Computed values

HSE06@PBE gives ZnCd$_{2}$Se$_{3}$ [P3m1] a calculated band gap of 1.5 eV. When ZnCd2Se3 (alloy, P63mc) is measured, the band gap is 1.99 eV (295 K, photoluminescence).

RPBE gives CsGeI$_{2}$Br [P4/mmm] (remark: doubtful: it includes the strain energy of another functional's geometry) a formation energy of -0.9 eV/atom.

PBE+U predicts that FeSr$_{2}$B$_{6}$O$_{12}$ [P-1] has a largest spin moment on one atom of 3.770 μB.

PBE predicts that HfTi$_{2}$CN$_{2}$ [I4/mmm] has a density of states within about 0.2 eV of the Fermi level of 0.367 states/eV per atom.

PET-OMAD-S+D3(BJ) (machine-learned potential) gives HfSSe [C2/m] (+1.5% shear strain between [010] and [001]) an energy relative to the unstrained cell of 0.753 meV/atom and a shear stress of 0.751 GPa.

r2SCAN predicts that β-silicon carbide has a hole mass (harmonic mean over directions) of 0.477 m_e, a shear modulus (Hill average) of 204.5 GPa, a Young's modulus (Hill average) of 471.9 GPa, an elastic constant C11 of 414.3 GPa and an elastic constant C12 of 133.5 GPa. As measured, it has a hole mass of 0.45 m_e (3C), a shear modulus of 168 GPa (β, ZnS type), a Young's modulus of 410 GPa (3C, polycrystal), a C11 of 399 GPa (3C, Brillouin spectroscopy) and a C12 of 142 GPa (cubic).

MACE-MPA-0 (machine-learned potential) predicts that CoFeReTi [P4mm] (remark: doubtful: it relaxed to a cell whose proportions differ from the given one's by over 8%) has a volume of 13 Å³/atom.

SevenNet-0 (machine-learned potential) predicts that magnetite (iron(II,III) oxide) (+2.4% biaxial strain in the (001) plane, other dimensions held) (remark: not the ground state) has an energy relative to the unstrained cell of 8.921 meV/atom and a mean in-plane stress, positive in tension of 5.492 GPa.

MACE-MPA-0 (machine-learned potential) predicts that Al$_{2}$SrB$_{2}$S$_{7}$ [R32] has a formation energy of -0.9 eV/atom.

BLYP predicts that CoPtPd2Si4 [Pm] has a density of states within about 0.2 eV of the Fermi level of 0.296 states/eV per atom.

revPBE+D3(BJ) gives MgSnO2 [P21/m] a mean electron effective mass of 0.60 m_e.

PBEsol predicts that cubic strontium zirconate has a calculated band gap of 3.3 eV.

PBEsol gives Zn$_{4}$S$_{2}$SeTe [R3m] a volume of 23 Å³/atom.

PET-OMat-S (machine-learned potential) gives ScTiAl2O6 [P-3m1] a bulk modulus of 195 GPa.

MACE-MPA-0 (machine-learned potential) predicts that KScTi2O6 [Pmm2] has a lowest optical phonon at the zone centre (negative if imaginary) of -29.47 cm⁻¹.

PET-OMAD-S (machine-learned potential) gives TaMoN$_{2}$ [P4/mmm] a volume of 10 Å³/atom.

PBE gives ordered InAs$_{0.5}$Sb$_{0.5}$ [P3m1] (+3% uniaxial strain along [0001]) a volume of 33 Å³/atom.

r2SCAN gives Be2Cd2SeTe3 [C2] a lowest optical phonon at the zone centre (negative if imaginary) of 52.14 cm⁻¹, a mean electronic relative permittivity of 7.136 and a long-wavelength refractive index (mean over directions) of 2.671.

PBEsol gives NaMgHI2 [P2/m] a hole mass (harmonic mean over directions) of 0.716 m_e.

r2SCAN gives Co$_{6}$ZnP$_{4}$ [P-6m2] a formation energy of -0.4 eV/atom.

PBE predicts that In$_{8}$NiAu [C222] has a volume of 24 Å³/atom.

r2SCAN gives H2PbNi2As2O10 [C2/m] (on the lattice of H2PbRu2As2O10) a calculated band gap of 0.6 eV.

WC gives Rh$_{5}$B$_{4}$ [P6$_{3}$/mmc] a calculated band gap of 0.0 eV.

LDA predicts that WTiN [Cm] has a volume of 12 Å³/atom.

PBEsol+U gives hexagonal gadolinium oxide a net magnetic moment of 2.8 μB/atom.

PET-OMat-S (machine-learned potential) gives Rh$_{3}$LaB [Pm-3m] (at 4 GPa) a bulk modulus of 184 GPa.

GW (G0W0@PBE) gives Y3GaN4 [P3m1] (at 4 GPa) a calculated smallest direct gap of 1.720 eV.

PET-MAD-S 1.6 (machine-learned potential) gives W3Mo3B2P2 [Amm2] (+1% biaxial strain in the (001) plane) a volume of 13 Å³/atom.

PBE predicts that C14 Fe$_{2}$Hf (+0.75% uniaxial strain along [0001]) has a mean transverse strain of -0.198 %.

PBE0@PBE predicts that cubic zirconia [Fm-3m] has a calculated band gap of 6.1 eV. Experimentally, it has a band gap of 5.8 eV (cubic fluorite, indirect).

BKS (force field) gives silica (SiO$_{2}$) [Pna2$_{1}$] (+1.6% uniaxial strain along [001]) (remark: doubtful: this method may have relaxed the cell to another structure than the given one) a lowest optical phonon at the zone centre (negative if imaginary) of -35.52 cm⁻¹.

PET-OMAD-S (machine-learned potential) gives ZnCuTi$_{2}$Si$_{4}$ [P-4m2] a bulk modulus of 128 GPa.